Computed values

Compound, Space group, System, Method, Calculated minimum vertical band gap [eV], observed
Ga2Al3As3Sb2, Imm2, "+3% biaxial strain in the (001) plane, other dimensions held", DSH, 1.286, -
monoclinic BCuO₂, C2/m, -, HSE12s, 3.903, -
zinc-blende BeO, -, (110) in-plane biaxial strain of -1%, HSE06, 9.629, "unstrained BeO (wurtzite, P63mc): band gap 10.6 eV"
AlN, R3m, -, HSE06, 5.611, "AlN (F-43m): smallest direct gap 5.93 eV (film, spectroscopic ellipsometry)"
Cs2PbH4, I4/mmm, -, HSE06, 0.603, -
monoclinic Ba₂O₅Y₂, C2/m, uniaxial strain ∥ [100]: -4.5%, r2SCAN, 3.271, -
orthorhombic AuLaOS, Cmme, -, PBEsol, 0.913, -
LaSe2, P21/c, -, r2SCANh, 1.472, -